DFT results

## barium zinc oxide (Ba2ZnO3) (space group C2/c, no. 15), start: r²SCAN
G0W0@r²SCAN results
minimum over k of Ec(k) − Ev(k) in r2SCAN-based G0W0: 4.89 eV
r2SCAN-based G0W0 direct–fundamental gap difference: 0.00 eV

## magnesium zinc telluride (Mg2ZnTe3) (space group Cc, no. 9), start: r²SCAN
G0W0@r²SCAN results
minimum over k of Ec(k) − Ev(k) in r2SCAN-based G0W0: 3.51 eV
r2SCAN-based G0W0 direct–fundamental gap difference: 0.00 eV

## CaGeSe2 (space group Pm, no. 6), start: r²SCAN
G0W0@r²SCAN results
minimum over k of Ec(k) − Ev(k) in r2SCAN-based G0W0: 1.25 eV
r2SCAN-based G0W0 direct–fundamental gap difference: 0.00 eV

## Mg2Si5N8 (space group Cc, no. 9), start: r²SCAN
G0W0@r²SCAN results
minimum over k of Ec(k) − Ev(k) in r2SCAN-based G0W0: 5.52 eV
r2SCAN-based G0W0 direct–fundamental gap difference: 0.09 eV

## spinel Y2CdS4, start: r²SCAN
G0W0@r²SCAN results
minimum over k of Ec(k) − Ev(k) in r2SCAN-based G0W0: 2.70 eV
r2SCAN-based G0W0 direct–fundamental gap difference: 0.00 eV

## Sm2O2Te (space group I4/mmm, no. 139), start: r²SCAN
G0W0@r²SCAN results
remark: 4f levels left out
minimum over k of Ec(k) − Ev(k) in r2SCAN-based G0W0: 3.67 eV
r2SCAN-based G0W0 direct–fundamental gap difference: 0.90 eV

## 3C-aluminum nitride, start: r²SCAN
G0W0@r²SCAN results
minimum over k of Ec(k) − Ev(k) in r2SCAN-based G0W0: 6.33 eV
r2SCAN-based G0W0 direct–fundamental gap difference: 0.98 eV
lab value: AlN (F-43m): smallest direct gap 5.93 eV (film, spectroscopic ellipsometry)

## magnesium zinc telluride (Mg3ZnTe4) (space group P-43m, no. 215), start: r²SCAN
G0W0@r²SCAN results
minimum over k of Ec(k) − Ev(k) in r2SCAN-based G0W0: 3.49 eV
r2SCAN-based G0W0 direct–fundamental gap difference: 0.00 eV

## sodium copper oxide (Na3CuO2) (space group P4_2/mnm, no. 136), start: r²SCAN
G0W0@r²SCAN results
minimum over k of Ec(k) − Ev(k) in r2SCAN-based G0W0: 3.39 eV
r2SCAN-based G0W0 direct–fundamental gap difference: 0.00 eV

## Sb8Se9S3 (space group P-1, no. 2), start: r²SCAN
G0W0@r²SCAN results
minimum over k of Ec(k) − Ev(k) in r2SCAN-based G0W0: 1.62 eV
r2SCAN-based G0W0 direct–fundamental gap difference: 0.07 eV

## Sr2MgTeO6 (space group C2/m, no. 12), start: r²SCAN
G0W0@r²SCAN results
minimum over k of Ec(k) − Ev(k) in r2SCAN-based G0W0: 5.60 eV
r2SCAN-based G0W0 direct–fundamental gap difference: 0.00 eV

## CaInIO6 (space group P-31c, no. 163), start: r²SCAN
G0W0@r²SCAN results
minimum over k of Ec(k) − Ev(k) in r2SCAN-based G0W0: 5.08 eV
r2SCAN-based G0W0 direct–fundamental gap difference: 0.10 eV

## GaAsSe (space group Pnma, no. 62), start: r²SCAN
G0W0@r²SCAN results
minimum over k of Ec(k) − Ev(k) in r2SCAN-based G0W0: 1.95 eV
r2SCAN-based G0W0 direct–fundamental gap difference: 0.02 eV

## cesium terbium magnesium telluride (CsTbMgTe3) (space group Cmcm, no. 63), start: r²SCAN
G0W0@r²SCAN results
remark: 4f levels left out
minimum over k of Ec(k) − Ev(k) in r2SCAN-based G0W0: 3.24 eV
r2SCAN-based G0W0 direct–fundamental gap difference: 0.12 eV

## fergusonite yttrium tantalate (space group C2/c, no. 15), start: r²SCAN
G0W0@r²SCAN results
minimum over k of Ec(k) − Ev(k) in r2SCAN-based G0W0: 6.52 eV
r2SCAN-based G0W0 direct–fundamental gap difference: 0.17 eV
lab value: optical gap 5.0 eV (single crystal, absorption edge from Tauc plots of polarized transmittance)

## calcium tungsten oxide (CaWO4) (space group I4_1/a, no. 88), start: r²SCAN
G0W0@r²SCAN results
minimum over k of Ec(k) − Ev(k) in r2SCAN-based G0W0: 6.57 eV
r2SCAN-based G0W0 direct–fundamental gap difference: 0.00 eV

## X2-YSO (space group C2/c, no. 15), start: r²SCAN
G0W0@r²SCAN results
minimum over k of Ec(k) − Ev(k) in r2SCAN-based G0W0: 7.32 eV
r2SCAN-based G0W0 direct–fundamental gap difference: 0.02 eV
lab value: optical gap 6.69 eV (8 K)

## promethium sulfide (PmS2) (space group P2_1/c, no. 14), start: r²SCAN
G0W0@r²SCAN results
remark: 4f levels left out
minimum over k of Ec(k) − Ev(k) in r2SCAN-based G0W0: 2.15 eV
r2SCAN-based G0W0 direct–fundamental gap difference: 0.74 eV

## brookite TiO2 (space group Pbca), start: r²SCAN
G0W0@r²SCAN results
minimum over k of Ec(k) − Ev(k) in r2SCAN-based G0W0: 3.95 eV
r2SCAN-based G0W0 direct–fundamental gap difference: 0.00 eV
lab value: band gap 3.1 eV (brookite)

## cubic barium tin oxide (space group Pm-3m, no. 221), start: r²SCAN
G0W0@r²SCAN results
minimum over k of Ec(k) − Ev(k) in r2SCAN-based G0W0: 3.43 eV
r2SCAN-based G0W0 direct–fundamental gap difference: 0.46 eV
lab value: smallest direct gap 3.1 eV (cubic perovskite, single crystal, optical transmission)

## Ba2In2O5 (space group Ima2), start: r²SCAN
G0W0@r²SCAN results
minimum over k of Ec(k) − Ev(k) in r2SCAN-based G0W0: 2.57 eV
r2SCAN-based G0W0 direct–fundamental gap difference: 0.00 eV
lab value: optical gap 2.94 eV (at an unstated temperature, by diffuse reflectance spectroscopy, on a polycrystal)

## Na2BeSiO4 (space group P2_1/c, no. 14), start: r²SCAN
G0W0@r²SCAN results
minimum over k of Ec(k) − Ev(k) in r2SCAN-based G0W0: 8.50 eV
r2SCAN-based G0W0 direct–fundamental gap difference: 0.13 eV

## scheelite-type BaWO4 (space group I41/a), start: r²SCAN
G0W0@r²SCAN results
minimum over k of Ec(k) − Ev(k) in r2SCAN-based G0W0: 7.42 eV
r2SCAN-based G0W0 direct–fundamental gap difference: 0.06 eV

## HoAgSeS (space group P3m1), start: r²SCAN
G0W0@r²SCAN results
remark: 4f levels left out
minimum over k of Ec(k) − Ev(k) in r2SCAN-based G0W0: 3.14 eV
r2SCAN-based G0W0 direct–fundamental gap difference: 0.00 eV